Computed values

LaAu2InO4 (P4mm) by r2SCAN => volume 16.1 Å³/atom
Mn3AlC (Pm-3m), double counting: fixed, bands: r2scan, kelvin: 600 by r2SCAN+DMFT at 600 K with a fixed double counting, paramagnetic => paramagnet's gap by DMFT 0.0 eV, lasting local moment by DMFT 1.66 μB, instantaneous local moment by DMFT 2.48 μB
Rb3AsTeSeS2 (P21/c), (001) slab by r2SCAN => surface energy 0.19 J/m2
Mg3Sb2As4 (C2/m) by the learned potential PET-MAD, at its own relaxed structure and not DFT's => volume in a learned potential, at its own relaxed structure 27.25 Å³ per atom, formation energy in a learned potential, at its own relaxed structures -0.382 eV per atom, energy above rivals in a learned potential, at its own relaxed structures 69 meV per atom
MnSc2O4(OH) (P1) by HSE06 => calculated band gap 2.83 eV
LaMg2MnGaP4 (P3) by r2SCAN+rVV10 => net magnetic moment 0.00 μB/atom
BaAg2Te2O8 (C2) by r2SCAN => volume 16.0 Å³/atom
BiGeRuO6 (P312) by r2SCAN+rVV10 => formation energy -1.46 eV/atom
Ca3N2 (P63/mmc) by DD-RSH-CAM => calculated band gap 1.99 eV; vs expt.: Ca3N2 (α, anti-bixbyite, Ia-3): band gap = 1.55 eV
RuV2O6 (P21/c) by r2SCAN+U (remark: the magnetic order is undecided) => largest atomic moment 0.86 μB, magnetisation 0.25 T, size of the spin polarisation at Fermi level 5 %, lead of parallel spins over the best other order -17 meV per magnetic atom
SrSn2As2 (R-3m) by r2SCAN+rVV10 => shear modulus 35 GPa, Young's modulus 85 GPa
CaPbO3 (R3c) by DD-r2SCANH with spin-orbit coupling => calculated band gap 2.36 eV
Ag2TaSbO6 (C2/m) by r2SCAN => shear modulus 28 GPa, Young's modulus 74 GPa
Mg4Mn3Ga3Ge2 (P-6m2) by r2SCAN => volume 17.5 Å³/atom
CaSnP2 (I-42d) by r2SCAN+rVV10 => volume 26.2 Å³/atom
TaPt2 (I4/mmm) by r2SCAN => volume 16.1 Å³/atom; vs expt.: TaPt2 (Cmcm): volume = 15.90 Å³/atom (diffraction)
Cr3O8 (C2/m) by r2SCAN+U+rVV10 => bulk modulus 37 GPa
PdTaBO6 (P21/c) by r2SCAN => density 6.91 g/cm³, energy above competing phases 90 meV/atom, cohesive energy 5.93 eV/atom
FeZrO4 (P2/c) by r2SCAN+U => density 5.57 g/cm³, energy above competing phases 116 meV/atom
Y6Rh5Cu (Cmmm), (132) surface by r2SCAN => surface energy 1.28 J/m2
h-FeScO3, (11-20) slab by r2SCAN+U => surface energy 1.17 J/m2
Ba3Sc2P4 (C2/c) by r2SCAN => density 3.72 g/cm³, energy above competing phases 46 meV/atom, cohesive energy 4.49 eV/atom
MgSi2Se5 (Cmcm) by r2SCAN+rVV10 => density 3.89 g/cm³, energy above competing phases 38 meV/atom, cohesive energy 3.84 eV/atom
K3VO4 (I-42m) by HSE06 => calculated least direct gap 5.52 eV
Ag2CuSbO4 (P1) by r2SCAN+rVV10 => density 7.12 g/cm³, energy above competing phases 50 meV/atom, cohesive energy 3.98 eV/atom, states at Fermi level 0.13 per eV per atom
AuInGa2O6 (C2/m) by r2SCAN => formation energy -1.49 eV/atom
BiMo2O7 (Cmcm) by r2SCAN+rVV10 => density 6.49 g/cm³, energy above competing phases 28 meV/atom, cohesive energy 5.40 eV/atom, states at Fermi level 0.15 per eV per atom
Co2AsP (P21/m), (001) surface by r2SCAN => surface energy 0.89 J/m2
CuPI5 (Pnnm) by r2SCAN+rVV10 => calculated least direct gap 0.97 eV
HfNi3 (Pm-3m), no spin by r2SCAN => volume 12.6 Å³/atom
Y3WN5 (P4/nmm) by r2SCAN => net magnetic moment 0.00 μB/atom
SnTeS4 (P2/c) by r2SCAN => net magnetic moment 0.00 μB/atom